Simulation summary

FrLiS (P4/nmm)
functional: r²SCAN+rVV10
atomic volume: 26.8 Å^3/atom

HgFeBrF4 (C2/m)
functional: r²SCAN+U+rVV10
atomic volume: 18.8 Å^3/atom

SrIr2Ga2 (P4/nmm)
functional: r2SCAN
atomic volume: 19.0 Å^3/atom

MgAl4 (I4/m)
functional: r2SCAN
atomic volume: 17.1 Å^3/atom

CsMn2InCl6 (C2/c)
functional: r²SCAN+U+rVV10
atomic volume: 29.8 Å^3/atom

MnPa2S6 (Pnnm)
functional: r²SCAN+rVV10
atomic volume: 24.6 Å^3/atom

Rb2Er2TeS6 (C2/m)
functional: r²SCAN+rVV10
atomic volume: 28.3 Å^3/atom

Ba2Cu(OH)6 (P21/c)
functional: r2SCAN
atomic volume: 10.8 Å^3/atom
experiment: volume = 10.85 Å³/atom (298 K, diffraction)

Li2USe3 (Cmmm)
functional: r2SCAN
atomic volume: 25.1 Å^3/atom

NaP4N7 (C2/c)
functional: r2SCAN
atomic volume: 11.0 Å^3/atom

NaHg2TcO4 (I-4m2)
functional: r²SCAN+rVV10
atomic volume: 22.6 Å^3/atom

Hf3Cu2Zn3 (P-62m)
functional: r2SCAN
atomic volume: 16.7 Å^3/atom

MgMn5Pd6 (Cmmm)
functional: r2SCAN
atomic volume: 14.9 Å^3/atom

PuVO3 (P21/c)
functional: r²SCAN+U
atomic volume: 11.8 Å^3/atom

Cu2MnTe3 (P21/m)
functional: r²SCAN+rVV10
atomic volume: 23.4 Å^3/atom

LaCe3Y2N6 (C2/m)
functional: r2SCAN
atomic volume: 16.1 Å^3/atom

Sc4CPS2 (P2/m)
functional: r2SCAN
atomic volume: 16.8 Å^3/atom

ScTiCu4Zn2 (P4/mmm)
functional: r2SCAN
atomic volume: 13.7 Å^3/atom

thortveitite-type Cr2P2O7
functional: r²SCAN+U
atomic volume: 11.7 Å^3/atom
experiment: Cr2P2O7 (C2/c): volume = 11.83 Å³/atom (140 K, diffraction)

VO2F (P1)
functional: r2SCAN
atomic volume: 12.1 Å^3/atom

Ti4ZnSnN2 (P-6m2)
functional: r2SCAN
atomic volume: 13.7 Å^3/atom

Sc2Mg3In (Fmmm)
functional: r2SCAN
atomic volume: 22.8 Å^3/atom

Zr2Mn2Sn (Cmmm)
functional: r2SCAN
atomic volume: 19.4 Å^3/atom

Cs4PuCl6 (Cmce)
functional: r²SCAN+U
atomic volume: 38.6 Å^3/atom

TaMo3 (Imma)
functional: r2SCAN
atomic volume: 16.1 Å^3/atom

Ra2PtAmO6 (Fm-3m)
functional: r2SCAN
atomic volume: 15.3 Å^3/atom

RaAg6Cl8 (R-3)
functional: r²SCAN+rVV10
atomic volume: 24.9 Å^3/atom

half-Heusler LuPtSb (F-43m)
functional: r2SCAN
atomic volume: 22.8 Å^3/atom

TaNbC (C2/m)
functional: r2SCAN
atomic volume: 14.0 Å^3/atom

Y5In2Ga2 (Cmce)
functional: r2SCAN
atomic volume: 26.8 Å^3/atom

Ba2Ag4Ga3Al (P-4m2)
functional: r2SCAN
atomic volume: 23.5 Å^3/atom

MgTi4N2S (P-6m2)
functional: r2SCAN
atomic volume: 13.4 Å^3/atom